r2SCAN run on intermetallic UAu2Sn [R-3m], uniaxial strain ∥ [1-100]: +1.5% finished: magnetic moment = 0.00 μB per atom
rev-vdW-DF2 run on PtS2 [R-3m], at 6 GPa finished: volume = 19.7 Å³ per atom; vs measured: PtS2 (P-3m1) at ambient pressure: volume 18.26 Å³/atom (diffraction)
HSE06 run on sodium barium beryllium fluoride Na2BaBe2F8 [R-3m] finished: electron effective mass = 0.56 electron masses
HISS+SOC run on In8P7Sb [P-4m2] finished: calculated band gap = 1.35 eV
MACE-MPA-0 (machine-learned potential) run on Ta3Co2Cu3 [P-62m] finished: volume = 14.3 Å³ per atom
r2SCAN run on intermetallic Cu3In2Ag [Amm2] finished: formation energy = 0.06 eV per atom
r2SCANh run on Gd3SbO7 [Cmcm] finished: calculated band gap = 4.02 eV
PBEsol run on Fe6In2SnSb [P-6m2], spins ferromagnetic finished: density of states within about 0.4 eV of the Fermi level = 0.951 states/eV per atom, spin polarisation near the Fermi level = -43.25 %, largest spin moment on one atom = 2.372 μB